Simulation summary

PBE+D3 predicts that Sn2Al (space group I4/mmm) (-4.5% uniaxial strain along [110]) has a DOS within ~0.2 eV of E<sub>F</sub> of 0.505 states/eV per atom. DFT-LDA gives Zr3MoN4 (space group Cmmm) (-0.75% uniaxial strain along [010]) a DOS within ~0.2 eV of E<sub>F</sub> of 0.320 states/eV per atom. DFT-LDA gives ZnMnSe<sub>2</sub> (space group P-6m2) (remark: doubtful) a DOS within ~0.2 eV of E<sub>F</sub> of 0.385 states/eV per atom and a DOS spin polarization near E<sub>F</sub> of -7.01 %. DFT-LDA gives CaNSe<sub>3</sub> (space group R-3) a DOS within ~0.2 eV of E<sub>F</sub> of 0.167 states/eV per atom. DFT-LDA gives NbMo2S3Se3 (space group P3m1) (+1.5% biaxial strain in the (0001) plane) a DOS within ~0.2 eV of E<sub>F</sub> of 0.303 states/eV per atom. DFT-LDA predicts that HfFe<sub>2</sub>BaO<sub>6</sub> (space group P4/mmm) (constrained to the BaAl<sub>2</sub>HfO<sub>6</sub> lattice) has a DOS within ~0.2 eV of E<sub>F</sub> of 0.506 states/eV per atom, a DOS spin polarization near E<sub>F</sub> of -52.01 % and a maximum local spin moment of 1.800 μ_B. DFT (PBEsol) predicts that MnTaGe<sub>4</sub> (space group C2/m) (uniaxial [010] strain of +2.4%, laterally clamped) has a DOS within ~0.2 eV of E<sub>F</sub> of 0.403 states/eV per atom, a DOS spin polarization near E<sub>F</sub> of 10.92 %, a maximum local spin moment of 1.556 μ_B, a total energy per atom referenced to zero strain of 5.480 meV atom⁻¹ and a uniaxial stress (+ tensile, − compressive) of 5.068 GPa. DFT (PBEsol) predicts that a 2D sheet of SnTiSe<sub>4</sub> (+1.6% in-plane biaxial strain) (remark: doubtful) has a DOS within ~0.2 eV of E<sub>F</sub> of 0.212 states/eV per atom. DFT (PBE) gives TiGe (space group P6<sub>3</sub>/mmc) a DOS within ~0.2 eV of E<sub>F</sub> of 0.288 states/eV per atom and a Fermi-surface average of v<sub>F</sub> of 3.053 10⁵ m/s. rVV10 gives HgNaB<sub>2</sub>C<sub>2</sub> (space group P-3m1) a DOS within ~0.2 eV of E<sub>F</sub> of 0.269 states/eV per atom. DFT-LDA gives In<sub>2</sub>NSb (space group R3m) (constrained to the In<sub>2</sub>NAs lattice) a DOS within ~0.2 eV of E<sub>F</sub> of 0.311 states/eV per atom and a Fermi-surface average of v<sub>F</sub> of 4.586 10⁵ m/s. DFT (PBE) predicts that TiMoH (space group Cm) (-1.6% biaxial strain in the (100) plane) has a DOS within ~0.2 eV of E<sub>F</sub> of 0.739 states/eV per atom, a Fermi-surface average of v<sub>F</sub> of 3.451 10⁵ m/s, a total energy per atom referenced to zero strain of 5.863 meV atom⁻¹ and a direction-averaged in-plane stress σ<sub>ip</sub> (positive for tension) of -4.678 GPa. optB88-vdW predicts that PtZrSiP (space group P4/nmm) has a DOS within ~0.2 eV of E<sub>F</sub> of 0.429 states/eV per atom. rev-vdW-DF2 predicts that C40 VSi2 (space group P6422) (-4.5% uniaxial strain along [11-20], other dimensions held) has a DOS within ~0.2 eV of E<sub>F</sub> of 0.579 states/eV per atom. WC gives TaNbCN (space group R3m) a DOS within ~0.2 eV of E<sub>F</sub> of 0.307 states/eV per atom and a Fermi-surface average of v<sub>F</sub> of 7.718 10⁵ m/s. PBEsol+D3(BJ) predicts that PbSiAs<sub>2</sub> (space group R3m) has a DOS within ~0.2 eV of E<sub>F</sub> of 0.453 states/eV per atom and a Fermi-surface average of v<sub>F</sub> of 6.640 10⁵ m/s. PBE+D3 predicts that SnSiC2 (space group R3m) has a DOS within ~0.2 eV of E<sub>F</sub> of 0.072 states/eV per atom, a G<sub>Hill</sub> of 94.66 GPa, a Young's modulus (Voigt–Reuss–Hill average) of 229.4 GPa, a C<sub>11</sub> of 287.6 GPa, a C<sub>12</sub> of 55.85 GPa and a C<sub>13</sub> of 38.71 GPa. r2SCAN meta-GGA gives NiCoGe<sub>2</sub> (space group Pmn2<sub>1</sub>) a DOS within ~0.2 eV of E<sub>F</sub> of 0.344 states/eV per atom. DFT (PBEsol) predicts that PdAu (space group R-3m) (-0.5% biaxial strain in the (10-10) plane) has a DOS within ~0.2 eV of E<sub>F</sub> of 0.650 states/eV per atom, a Fermi-surface average of v<sub>F</sub> of 5.131 10⁵ m/s, a total energy per atom referenced to zero strain of 0.654 meV atom⁻¹ and a direction-averaged in-plane stress σ<sub>ip</sub> (positive for tension) of -1.242 GPa. rSCAN gives NiSi (space group P4/mmm) a DOS within ~0.2 eV of E<sub>F</sub> of 0.383 states/eV per atom. DFT (PBEsol) predicts that FeGa2 (space group P4/mmm) (on the lattice of FeSi2) has a DOS within ~0.2 eV of E<sub>F</sub> of 0.683 states/eV per atom, a Fermi-surface average of v<sub>F</sub> of 3.208 10⁵ m/s, a DOS spin polarization near E<sub>F</sub> of -29.05 % and a maximum local spin moment of 0.484 μ_B. PW91 predicts that Ag2Cu3InSn2 (space group Pm) has a DOS within ~0.2 eV of E<sub>F</sub> of 0.342 states/eV per atom. DFT (PBEsol) gives SnPb (space group R-3m) (+3% (10-10) biaxial strain, out-of-plane dimension fixed) a DOS within ~0.2 eV of E<sub>F</sub> of 0.546 states/eV per atom, a Fermi-surface average of v<sub>F</sub> of 12.64 10⁵ m/s and a direction-averaged in-plane stress σ<sub>ip</sub> (positive for tension) of 2.620 GPa. r2SCAN meta-GGA predicts that SrCaTa2O6 (space group Imm2) has a DOS within ~0.2 eV of E<sub>F</sub> of 0.272 states/eV per atom. DFT (PBE) predicts that VHI (space group P6<sub>3</sub>/mmc) (external pressure of 6 GPa) has a DOS within ~0.2 eV of E<sub>F</sub> of 1.082 states/eV per atom, a DOS spin polarization near E<sub>F</sub> of 100 % and a maximum local spin moment of 2.418 μ_B. r2SCAN meta-GGA predicts that CoNaO<sub>2</sub> (space group Pmmn) has a DOS within ~0.2 eV of E<sub>F</sub> of 0.501 states/eV per atom and a DOS spin polarization near E<sub>F</sub> of -57.03 %. DFT (PBEsol) gives MnCuAs (space group Pmm2) (ε<sub>biax</sub> = +1% in the (001) plane) a DOS within ~0.2 eV of E<sub>F</sub> of 0.616 states/eV per atom, a DOS spin polarization near E<sub>F</sub> of 11.84 %, a maximum local spin moment of 3.287 μ_B, a total energy per atom referenced to zero strain of 1.339 meV atom⁻¹ and a direction-averaged in-plane stress σ<sub>ip</sub> (positive for tension) of 1.790 GPa. Experimentally, MnCuAs (Pnma) has an ordered moment of 4.3 μB (for Mn, give or take 0.2, at 6 K, by neutron diffraction, on a single crystal of Cu₀.₉₈Mn₀.₉₆As). DFT (PBE) predicts that GaAuOS (space group P3m1) (constrained to the AgGaOS lattice) has a DOS within ~0.2 eV of E<sub>F</sub> of 0.527 states/eV per atom. r2SCAN meta-GGA predicts that W4MoN5 (space group P-6m2) (-0.5% uniaxial strain along [0001]) has a DOS within ~0.2 eV of E<sub>F</sub> of 0.524 states/eV per atom, a total energy per atom referenced to zero strain of 0.487 meV atom⁻¹ and a uniaxial stress (+ tensile, − compressive) of -2.734 GPa. r2SCAN meta-GGA gives V<sub>5</sub>CN<sub>4</sub> (space group R-3m) (ε<sub>biax</sub> = -2% in the (11-20) plane) a DOS within ~0.2 eV of E<sub>F</sub> of 0.677 states/eV per atom, a total energy per atom referenced to zero strain of 13.90 meV atom⁻¹ and a direction-averaged in-plane stress σ<sub>ip</sub> (positive for tension) of -12.85 GPa. PW91 predicts that Pb3C2Ge (space group P3m1) (+3% uniaxial strain along [0001]) has a DOS within ~0.2 eV of E<sub>F</sub> of 0.281 states/eV per atom. MS2 predicts that the lanthanum iron chromium oxide LaFeCrO4 (space group R3m) (on the lattice of LuFeCrO4) has a DOS within ~0.2 eV of E<sub>F</sub> of 0.227 states/eV per atom, a DOS spin polarization near E<sub>F</sub> of 99.99 % and a maximum local spin moment of 3.068 μ_B.